Calculated properties

tetragonal CCoIr3 (space group P4/mmm, tetragonal)
functional: DFT-PBE
magnetization M: 0.43 μ_B/atom

monoclinic Al2Ni (space group C2/m, monoclinic)
functional: PET-OMat-S (machine-learned potential)
volume per atom: 13.5 Å^3/atom

rhombohedral Co6NiPdSi8 (space group R3, rhombohedral)
functional: PET-OMat-S (machine-learned potential)
volume per atom: 11.3 Å^3/atom

monoclinic Ca2Ir2O5S (space group Cm, monoclinic)
functional: SevenNet-l3i5 (machine-learned potential)
formation enthalpy: -1.44 eV/atom

orthorhombic IrNbSi (space group Pnma, orthorhombic), (001) surface, film thickness 14.5 Å
functional: DFT-PBEsol
surface energy σ: 3.15 J/m²

rhombohedral Li2N8Pt3S (space group R-3m, rhombohedral)
functional: PET-MAD-S 1.6 (machine-learned potential)
volume per atom: 10.7 Å^3/atom

orthorhombic silver indium sulfide
functional: PET-MAD-S 1.6+D3(BJ) (machine-learned potential)
volume per atom: 24.2 Å^3/atom
experiment: volume = 24.22 Å³/atom (diffraction)

orthorhombic Li2S3 (lithium trisulfide) (space group Cmc21, orthorhombic)
functional: DFT-PBEsol
hole effective mass m_h* harmonically averaged over directions: 1.131 m0

orthorhombic CoMn2O3 (space group Immm, orthorhombic), (001) surface, film thickness 13.4 Å
functional: DFT-PBE
N(E) within ~0.2 eV of E_F: 0.637 states/eV per atom
electron spin polarization in an energy window around E_F: -12.90 %
largest atomic spin magnetic moment: 4.489 μ_B

t-hafnia, (100) surface, film thickness 8.9 Å
functional: DFT-PBE
calculated direct band gap: 3.428 eV
experiment: bulk HfO2 (monoclinic, P21/c): smallest direct gap = 5.61 eV (powder, 300 K, diffuse reflectance)

cubic Nb3Rh (space group Pm-3n, cubic), neutral vacancy on the Rh sublattice (V_Rh), 32-atom cell, Rh-rich growth conditions
functional: DFT-PBEsol
energy of formation: 4.58 eV

trigonal S3SeSnTi (space group P3m1, trigonal), neutral Se antisite on the Sn site (Se_Sn), 24-atom supercell, elemental reference states
functional: DFT-PBE
remark: doubtful: it includes the strain energy of another functional's geometry
energy of formation: 1.51 eV

cubic Se3Te5 (space group Pm-3m, cubic)
functional: PET-OMAD-S (machine-learned potential)
volume per atom: 27.4 Å^3/atom

orthorhombic ordered Ga0.2Al0.8As (space group Imm2, orthorhombic), (100) surface, film thickness 6.0 Å
functional: PBE+D3
remark: doubtful: the cell isn't fully relaxed
surface energy σ: 0.93 J/m²

SeTe7Ti2Zr2, 2D form
functional: DFT-r2SCAN
remark: doubtful: it includes the strain energy of another functional's geometry
mixing energy relative to isostructural ZrTiSe4 and ZrTiTe4 sheets: 2.237 meV/atom

rhombohedral ordered In0.5Ga0.5S (space group R3m, rhombohedral)
functional: SCAN
remark: doubtful: it includes the strain energy of another functional's geometry
formation enthalpy: -0.71 eV/atom

ThCo2As2, (100) film, about 8 Å thick (on the ordered crystal's own axes), with Ni for the outermost Co
functional: DFT-PBEsol
N(E) within ~0.2 eV of E_F: 0.679 states/eV per atom
electron spin polarization in an energy window around E_F: 7.97 %
largest atomic spin magnetic moment: 0.319 μ_B

tetragonal AgAl3 (space group P4/mmm, tetragonal), Ga on the Al site (Ga_Al) (next to 4 Ag and 8 Al), -1% biaxial strain in the (001) plane, 1/24 doping
functional: MS2
N(E) within ~0.4 eV of E_F: 0.316 states/eV per atom

Lu4ScGaAl2O12 (space group R3)
functional: MACE-MPA-0 (machine-learned potential)
bulk modulus K: 179 GPa

rhombohedral AuInSn (space group R-3m, rhombohedral), (11-20) surface, film thickness 7.0 Å
functional: DFT-PBE
work function: 4.17 eV

HfVSe2Te2 (space group Pm), sheet, 2 layers
functional: PBE+D3(BJ)
cleaving energy: 0.55 J/m²

rhombohedral ordered Na0.5Li0.5Cl (space group R-3m, rhombohedral), (11-20) surface, film thickness 5.6 Å
functional: PBE+D3(BJ)
calculated direct band gap: 4.282 eV

rhombohedral CdSnAs2 (cadmium tin arsenide) (space group R-3m, rhombohedral), (11-20) surface, film thickness 8.0 Å
functional: DFT-r2SCAN
mean nearest-neighbor separation: 2.701 angstrom
film thickness measured between the outermost atomic centers: 6.103 angstrom
shortest interatomic contact: 2.686 angstrom

tetragonal H4Li2Pd (space group I4/mmm, tetragonal), (101) surface, film thickness 11.0 Å
functional: DFT-PBE
EA: 3.71 eV